PBE predicts that a (11-20) film of Al (about 10 Å thick, with Sc for the outermost Al) has an average nearest-neighbor distance of 2.782 Å, a height difference Δz between the highest and lowest atoms of 8.798 Å and a substituent–host NN distance in the slab of 2.791 Å.

PBE gives the YScN$_{2}$(1 0 0) surface (P4/nmm, no. 129) (film thickness 10.1 Å) an EA of 2.43 eV.

r2SCAN gives corundum-type indium sesquioxide (R$\bar{3}$c, no. 167) a modulus of rigidity (Hill average) of 68.58 GPa, a modulus of elasticity (Hill average) of 182.1 GPa, a C11 of 298.8 GPa, a C12 of 157.6 GPa, a C13 of 119.3 GPa and a C33 of 226.8 GPa. Experiment gives In2O3 (phase not stated) a Young's modulus of 160.03 GPa (film, 298 K, crystallised by plasma bombardment at -800 V bias, on glass, 30 nm indentation depth, nanoindentation).

PBE+D3(BJ) gives TiSn$_{3}$Se$_{8}$ (C2/m, no. 12) a N(E) within ~0.4 eV of E$_{F}$ of 0.272 states/eV per atom.

PBE predicts that the L10 iron palladium(1 1 0) surface (P4/mmm, no. 123) (film thickness 9.6 Å) has a N(E) within ~0.2 eV of E$_{F}$ of 0.893 states/eV per atom, a spin polarization around the Fermi energy of -68.06 % and a largest local magnetic moment (spin contribution) of 3.140 μ_B.

MACE-MPA-0 (machine-learned potential) gives trigonal Ge3SSeTe (P3m1, no. 156) an E$_{f}$ of -0.16 eV/atom.

LDA gives InGaNSb (P3m1, no. 156) a N(E) within ~0.2 eV of E$_{F}$ of 0.217 states/eV per atom.

vdW-DF-cx gives matlockite-type BaFCl (P4/nmm) a computed electronic band gap of 5.83 eV.

PBEsol predicts that Ga$_{16}$As$_{15}$S (I$\bar{4}$3m, no. 217) has a computed largest spacing between adjacent energy levels near the Fermi level of 0.264 eV and a computed electronic gap between occupied and empty levels of 0.000 eV.

PBEsol gives Ti-site Ta (Ta$_{Ti}$) in ilmenite nickel titanium oxide (1 in every 8 substituted) a computed electronic gap between occupied and empty levels of 0.000 eV.

PBE gives neutral antisite Sc on the Na sublattice in ScMg4Na (F-43m) (pure-element reservoirs, 24-atom supercell) (remark: doubtful: it includes the strain energy of another functional's geometry) an E$_{form}$ of -0.79 eV.

RPBE predicts that a (001) film of VSi2 (about 10 Å thick, with Nb for the outermost V) has a computed electronic band gap of 0.00 eV.

SevenNet-l3i5 (machine-learned potential) predicts that β-tungsten diphosphide has an average volume per atom of 14.9 Å³/atom. Experiment gives it a volume of 14.64 Å³/atom (diffraction).

PBE gives a neutral Zn vacancy (V$_{Zn}$) in zinc metasilicate (R32, no. 155) (cell size N$_{atoms}$ = 40) a total magnetization of the cell of 1.96 μ_B and a largest local magnetic moment (spin contribution) of 0.241 μ_B.

r2SCAN predicts that the YRu$_{2}$Si$_{2}$(1 0 0) surface (I4/mmm, no. 139) (film thickness 6.2 Å) has an electron work function of 4.38 eV.

r2SCANh predicts that a neutral Sn vacancy in SnSi7 (P-43m) (32-atom cell) (remark: doubtful) has a total magnetization of the cell of 0.500 μ_B and a largest local magnetic moment (spin contribution) of 0.041 μ_B.